First-principles data

YSc2In2N5 (space group Cmcm)
functional: r2SCAN
theoretical energy gap: 1.01 eV

NiW (space group Pmm2, #25), -1% (001) biaxial strain
functional: PBEsol
a-axis length: 2.607 angstrom
length of lattice vector b: 3.659 angstrom
cell length c: 8.164 angstrom
calculated density: 15.51 g/cm3
average nearest-neighbour interatomic distance: 2.547 angstrom
minimum distance from Ni to its nearest neighbors: 2.504 angstrom

KLaO6Zr2 (space group I-42m, #121), -1.2% (001) biaxial strain
functional: HSE06@PBE
theoretical energy gap: 5.77 eV

MgZn2O3 (space group P3m1)
functional: PBEsol
electron effective mass: 0.22 mₑ

Ir (space group Fd-3m, #227)
functional: PET-OMAD-S (machine-learned potential)
volume per atom: 15.1 A^3/atom
expt.: Ir (Fm-3m): volume = 14.15 Å³/atom (diffraction)

corundum-type O3Rh2, +2% (0001) biaxial strain
functional: PBE
volume per atom: 11.0 A^3/atom

C3Ti4 (space group R3m, #160), ε_[0001] = +1%, uniaxial
functional: GFN1-xTB (tight binding)
E_strain: 1.056 meV atom⁻¹
σ (uniaxial, tension positive): 2.952 GPa

Rh2Si2Th (space group I4/mmm, #139)
functional: r2SCAN+rVV10
theoretical energy gap: 0.00 eV

Bi4SnTe7 (space group P-3m1, #164), +3.6% equibiaxial strain in (0001), other strain components zero
functional: rev-vdW-DF2
remark: doubtful: the gap is so narrow that the bands may be inverted
electron effective mass: 0.12 mₑ

dhcp Pd (space group P63/mmc)
functional: PBE
electronic DOS in a window of about ±0.2 eV centered on the Fermi energy: 2.275 states/eV per atom
average vF: 2.237 10⁵ m/s

Cr3Si-type Nb3Si
functional: PBE
G_Hill: 81.39 GPa
modulus of elasticity (Hill average): 212.4 GPa
C11: 317.6 GPa
C12: 113.6 GPa
C44: 69.96 GPa
Poisson's ratio (Voigt–Reuss–Hill average): 0.305

Mo2NbS5Se3W, two-dimensional (2D) nanosheet, biaxial in-plane strain ε = -2%
functional: GFN1-xTB (tight binding)
theoretical energy gap: 0.00 eV

I2PPbY (space group P-6m2, #187), at 6 GPa
functional: r2SCAN+rVV10
volume per atom: 34.6 A^3/atom

O4VW (space group P2/m, #10), under uniaxial strain of +1.5% in the [001] direction, other dimensions fixed
functional: PBE
electronic DOS in a window of about ±0.4 eV centered on the Fermi energy: 0.465 states/eV per atom
largest local magnetic moment (spin contribution): 1.336 μ_B
E_strain: 2.413 meV atom⁻¹
σ (uniaxial, tension positive): 4.781 GPa

Mn4P (space group Pm-3m, #221)
functional: HSE06
remark: not the ground state
largest local magnetic moment (spin contribution): 4.411 μ_B

AsGaInP (space group P-4m2, #115), -0.75% (001) biaxial strain
functional: PBEsol
frequency of the lowest Γ-point optical mode (negative values denote imaginary frequencies): 45.58 cm-1